Crystal; Symmetry; System; Functional; Remark; Bulk modulus [GPa]; measured
titanium orthosilicate (TiSiO4); Cmmm, #65; -; SevenNet-l3i5+D3(BJ) (machine-learned potential); -; 234; -
CoCu3; P63/mmc, #194; -; PET-OMat-S (machine-learned potential); -; 153; -
CdZn2Te3; P3m1, #156; -; LDA; -; 51; -
zinc-blende Si0.5Ge0.5; -; -; PW91; -; 74; -
Co2PdNi; P21/m, #11; -; MACE-MPA-0 (machine-learned potential); -; 185; -
MgHgO2; P3m1; -; PET-OMat-S (machine-learned potential); -; 90; -
Al2NP; R3m, #160; -; PET-MAD-S 1.6 (machine-learned potential); -; 122; -
Ta4Co7Ge6; Im-3m, #229; -; PBE; -; 201; -
CsKPdF6; F-43m, #216; -; PET-OMAD-S+D3(BJ) (machine-learned potential); -; 19; -
germanium (Ge); -; -; LDA; -; 73; bulk modulus 76.8 GPa
hexagonal GST124; -; -; LDA; -; 42; -
TaTi3Si4; Pmmm, #47; -; PET-OMat-S (machine-learned potential); -; 141; -
B1 zirconium nitride; -; -; BLYP; -; 232; bulk modulus 248 GPa
Ga5AlAs6; Cm, #8; -; GFN1-xTB (tight binding); -; 55; -
half-Heusler ScPdSb; -; -; PBE; -; 99; -
WS2; Fd-3m; on the lattice of SnS2; PET-MAD-S 1.6 (machine-learned potential); -; 10; unstrained WS2 (P63/mmc): bulk modulus 61 GPa
B2 HfCo; Pm-3m, #221; -; r2SCAN; not the ground state; 153; -
tantalum arsenide (TaAs); I41md, #109; -; PBEsol; -; 191; -
ZrHfN2; P4/mmm; on the lattice of ZrTiN2; PBEsol; -; 385; -
TiNiGeSi; Pmn21, #31; -; PET-OMat-S (machine-learned potential); -; 132; -
Cu2SnO4; I-42m, #121; -; SevenNet-l3i5 (machine-learned potential); doubtful: it relaxed to a cell whose proportions differ from the given one's by over 8%; 60; -
V6PN2; P-31m, #162; -; MACE-MPA-0 (machine-learned potential); -; 201; -
Au; Fm-3m; -; r2SCAN; -; 155; bulk modulus 180 GPa (fcc)
Rb4CuAsBr3; P-6m2, #187; -; PET-OMat-S (machine-learned potential); -; 12; -
LaPbAlNbO6; F-43m; -; MACE-MPA-0 (machine-learned potential); -; 191; -
ordered Zr0.25Ti1.75N; Amm2, #38; -; PET-MAD-S 1.6 (machine-learned potential); -; 195; -
Ag2CuSn3; P63/mmc; -; MACE-MPA-0 (machine-learned potential); -; 53; -
CuGaSSe; Ama2, #40; -; PET-OMAD-S (machine-learned potential); -; 72; -
YSc2InN4; Cmme, #67; -; PET-OMAD-S (machine-learned potential); -; 180; -
Pd2Pt3Ni3; Pmmm, #47; -; MACE-MPA-0 (machine-learned potential); -; 204; -
SrScC4; C2/m, #12; -; PBEsol; -; 88; -
Ga2AlP2N; P3m1; -; PBE; -; 96; -